First-principles data

[DD-RSH-CAM] alpha-KrF₂ (I4/mmm), at 2 gigapascals: calculated smallest direct gap = 8.638 eV
[r2SCAN meta-GGA] Fe₂Co₇ (P6̄2m): magnetic moment = 1.98 μB/atom
[GLLB-SC] Bi₂Te₃ (P3̄m1), -2% (0001) biaxial strain: electron effective mass = 0.15 m_e [experiment: unstrained Bi2Te3 (tetradymite, R-3m): electron mass = 0.58 m_e (density-of-states)]
[DSH] brownmillerite Ba₂In₂O₅: calculated band gap = 3.11 eV [experiment: optical gap = 2.94 eV (at an unstated temperature, by diffuse reflectance spectroscopy, on a polycrystal)]
[HSE06 hybrid DFT] LiNb13O33 (C2/m): calculated smallest direct gap = 3.735 eV, hole mass (harmonic mean over directions) = 7.673 m_e
[DFT-LDA] PbCd2SSe2 (Cm) (remark: doubtful): electron effective mass = 0.58 m_e
[WC] Zn₃As₂ (P3̄m1): calculated band gap = 0.00 eV [experiment: Zn3As2 (I41/acd): band gap = 1.0 eV]
[DFT-LDA] LaNiO2 (P4/mmm), +2.4% uniaxial strain along [001]: density of states within about 0.2 eV of the Fermi level = 0.325 states/eV per atom, mean Fermi velocity = 4.751 10⁵ m/s, spin polarisation near the Fermi level = -9.99 %, largest spin moment on one atom = 0.123 μB